First-principles data

(H$_3$O)$_8$NiSn$_3$Cl$_{24}$·32H$_2$O (P$\bar{1}$); hybrid DFT (HSE06); computed band gap: 1.62 eV
Ag$_2$BaSiSe$_3$S (Cm); G0W0 from r2SCAN (with r2SCAN's spin-orbit coupling added); computed least direct gap by G0W0 with spin-orbit coupling: 2.49 eV; computed excess of the least direct gap over the band gap by G0W0 with spin-orbit coupling: 0.87 eV
Cs$_3$CeP$_2$O$_8$ (P$\bar{3}$m1); r2SCAN+U; volume: 18.7 Å³/atom
SnTe$_3$ (P4/mmm); r2SCAN+rVV10; shear modulus: 14 GPa; Young's modulus: 38 GPa
OsSc$_2$(331) surface (Fd$\bar{3}$m); DFT (r2SCAN); surface energy: 1.59 J/m2
Sc$_6$Cs$_2$Se$_6$S$_3$ (P$\bar{3}$1m); r2SCAN+rVV10; energy of formation: -1.99 eV/atom
SnBe$_2$SiP$_4$ (I$\bar{4}$); hybrid DFT (HSE06); computed band gap: 1.62 eV
AlInCdGeP$_4$ (I$\bar{4}$); hybrid DFT (HSE06); energy of formation: -0.35 eV/atom
InLa$_3$N$_2$(11$\bar{2}$0) surface (P6$_3$/mmc); DFT (r2SCAN); surface energy: 0.71 J/m2
Ge$_{12}$O$_3$N$_{14}$ (Cm); r2SCAN+rVV10; net moment: 0.00 μB/atom
Hg2P2Se6 (C2/c); hybrid DFT (HSE06); computed least direct gap: 2.05 eV
Sn$_3$Ag$_4$Ca$_2$GeCl$_{16}$ (P1); r2SCAN+rVV10; bulk modulus: 15 GPa
strontium monogermanide (P2$_1$2$_1$2$_1$); DFT (r2SCAN); volume: 28.6 Å³/atom; vs measured: SrGe (Cmcm): volume 28.46 Å³/atom (diffraction)
V$_5$Ag$_8$Na$_2$Rb$_5$O$_{20}$ (I$\bar{4}$); r2SCAN+rVV10; energy of formation: -1.81 eV/atom
GaCsTeS (C2/c); hybrid DFT (HSE06); computed least direct gap: 3.12 eV; computed band gap with spin-orbit coupling: 2.88 eV
Zr$_3$C$_2$As$_2$(0001) surface (P$\bar{3}$m1); DFT (r2SCAN); surface energy: 0.23 J/m2
AgLi$_2$I$_3$ (C2/m); r2SCAN+rVV10; net moment: 0.00 μB/atom
Pt$_{11}$Ge$_6$ (P$\bar{4}$m2); DFT (r2SCAN); bulk modulus: 180 GPa
Ti2VC3 (P-3m1); DFT (r2SCAN); bulk modulus: 283 GPa
Sc$_{15}$K$_7$S$_{18}$ (R$\bar{3}$); r2SCAN+rVV10; net moment: 0.00 μB/atom
Ta2SbO6F3 (I222); DFT (PBEsol); energy of formation: -2.54 eV/atom
Ru$_2$LaSi$_2$ (I4/mmm); DFT (r2SCAN); density: 7.39 g/cm³; energy above competing phases: -106 meV/atom; cohesive energy: 6.11 eV/atom; states at Fermi level: 0.37 per eV per atom
V$_2$KO$_5$ (P2$_1$/c); DFT (r2SCAN); bulk modulus: 30 GPa
Ga$_{18}$GdB$_5$N$_{24}$ (P1); DFT (r2SCAN); bulk modulus: 179 GPa
Ti$_3$YO$_6$ (P$\bar{1}$); DFT (r2SCAN); bulk modulus: 147 GPa
Be4Si4SbAs7 (P1); DFT (r2SCAN); density: 4.20 g/cm³; energy above competing phases: 33 meV/atom; cohesive energy: 3.75 eV/atom
Au$_8$Pt$_7$Ba$_3$ (Cmmm), neutral vacant Pt site, Pt-rich; DFT (r2SCAN); defect formation energy: 1.06 eV
CoCaSi$_2$(100) surface (P2$_1$/m); DFT (r2SCAN); adsorption energy of whole NH3 in r2SCAN: -0.87 eV
Al$_2$BiO$_3$F$_3$ (Pnma); r2SCAN+D4; net moment: 0.00 μB/atom
NiMg$_4$Cu$_4$O$_9$(80$\bar{1}$) surface (C2/m), slab: large; the study of adsorption in HSE06+D4 (starting from r2SCAN's structures); adsorption energy of OH by HSE06+D4: 1.86 eV
TlCa4Ti2Ta3O16 (P21/c); DFT (r2SCAN); net moment: 0.00 μB/atom
SrK$_2$Si$_2$O$_6$ (C2/m); DFT (r2SCAN); volume: 16.4 Å³/atom